DFT results

[SevenNet-0 (machine-learned potential)] ScZrF6 (Fm-3m) (remark: without LO-TO splitting): ω_max(Γ) = 457 cm-1
[DFT-HSE06] AlB2 (aluminium diboride) (P6/mmm), uniaxial strain ∥ [0001]: +1%, transverse dimensions constant (remark: without LO-TO splitting): ω_max(Γ) = 1017 cm-1; vs expt.: unstrained AlB2 (hexagonal AlB2-type, P6/mmm): highest zone-centre phonon 980 cm⁻¹ (Raman scattering)
[PET-MAD-S 1.6+D3(BJ) (machine-learned potential)] Be4Mg3Se2Te5 (R3m) (remark: without LO-TO splitting): ω_max(Γ) = 525 cm-1
[MACE-MPA-0 (machine-learned potential)] NaCeSe2 (R-3m) (remark: without LO-TO splitting): ω_max(Γ) = 162 cm-1
[DFT-r2SCAN] KTlAu4Nb2S8 (Pm) (remark: without LO-TO splitting): ω_max(Γ) = 423 cm-1
[MACE-MPA-0 (machine-learned potential)] SrCaSc2Sb2O2 (Pmm2) (remark: without LO-TO splitting): ω_max(Γ) = 440 cm-1
[PET-MAD-S 1.6 (machine-learned potential)] NbTi5C6 (P-3m1), uniaxially strained by -1.5% along [0001] (remark: without LO-TO splitting): ω_max(Γ) = 711 cm-1
[HSE12s] In2Te5 (diindium pentatelluride) (I4/m), under biaxial strain of -4.5% in the (001) plane, other dimensions fixed (remark: without LO-TO splitting): ω_max(Γ) = 201 cm-1
[MACE-MPA-0 (machine-learned potential)] chalcopyrite zinc tin diarsenide, at a pressure of 2 GPa (remark: without LO-TO splitting): ω_max(Γ) = 246 cm-1
[rigid-ion Morse (force field)] Sr2SiO4 (distrontium silicate) (P21/m) (remark: without LO-TO splitting): ω_max(Γ) = 882 cm-1
[DFT-r2SCAN] LiVO3 (lithium metavanadate) (Cm) (remark: without LO-TO splitting): ω_max(Γ) = 1019 cm-1
[MACE-MPA-0 (machine-learned potential)] L12 Ni3Co (Pm-3m) (remark: without LO-TO splitting): ω_max(Γ) = 261 cm-1
[PET-OMat-S (machine-learned potential)] PbZn3Se2Te2 (Pm) (remark: without LO-TO splitting): ω_max(Γ) = 207 cm-1
[DFT-HSE06] Sc3WRu4 (P4/mmm) (remark: without LO-TO splitting): ω_max(Γ) = 319 cm-1
[DFT-PBEsol] Mg2Cd3ZnTe6 (P-4m2) (remark: without LO-TO splitting): ω_max(Γ) = 283 cm-1
[DFT-PBEsol] Ca2NbO4 (I4/mmm) (remark: without LO-TO splitting): ω_max(Γ) = 686 cm-1
[DFT (LDA)] ZrRuNiAl (F-43m) (remark: without LO-TO splitting): ω_max(Γ) = 290 cm-1
[DFT-PBEsol] In2N (R-3m) (remark: without LO-TO splitting): ω_max(Γ) = 285 cm-1
[MACE-MPA-0 (machine-learned potential)] Ti3Ru4Pt (Pmmm) (remark: without LO-TO splitting): ω_max(Γ) = 273 cm-1
[PET-OMat-S (machine-learned potential)] SrPbWMoO8 (I-4), same cell size and shape as BaSrWMoO8 (remark: without LO-TO splitting): ω_max(Γ) = 849 cm-1
[DFT-r2SCAN] Hg4Zn3Se2Te5 (R3m), +1.6% biaxial strain in the (11-20) plane (remark: without LO-TO splitting): ω_max(Γ) = 206 cm-1
[DFT-PBEsol] RbScTe2 (P63/mmc), biaxial ε∥ = +1.6%, (0001) plane (remark: without LO-TO splitting): ω_max(Γ) = 233 cm-1
[DFT-r2SCAN] MoZn2Al (P4/mmm), +4.5% [100]/[001] shear strain (remark: without LO-TO splitting): ω_max(Γ) = 345 cm-1
[PET-MAD-S 1.6 (machine-learned potential)] Cu2HgTiSSe3 (Cm) (remark: without LO-TO splitting): ω_max(Γ) = 388 cm-1